Benchmark for CaBe2N2 (I4/mcm)

Volume: calculated: HSEsol 10.21 Å³/atom; LAK 10.6 Å³/atom; DFT-LDA 10.02 Å³/atom; mBEEF 10.69 Å³/atom; PET-OMAD-S (machine-learned potential) 10.29 Å³/atom; r2SCAN+D4 10.37 Å³/atom; DFT (PBE) 10.68 Å³/atom; rev-vdW-DF2 10.44 Å³/atom; r2SCANh 10.43 Å³/atom; PET-OMat-S+D3(BJ) (machine-learned potential) 10.14 Å³/atom; HSE06 hybrid DFT 10.46 Å³/atom; r2SCAN meta-GGA 10.48 Å³/atom; DFT (PBEsol) 10.31 Å³/atom; r2SCAN+rVV10 10.38 Å³/atom | measured: 10.64 Å³/atom (diffraction)
Lattice constant c: calculated: HSE06 hybrid DFT 6.856 Å; r2SCAN meta-GGA 6.843 Å; DFT (PBEsol) 6.741 Å | measured: 6.88 Å (diffraction)
Lattice constant a: calculated: HSE06 hybrid DFT 5.524 Å; r2SCAN meta-GGA 5.534 Å; DFT (PBEsol) 5.54 Å | measured: 5.561 Å (diffraction)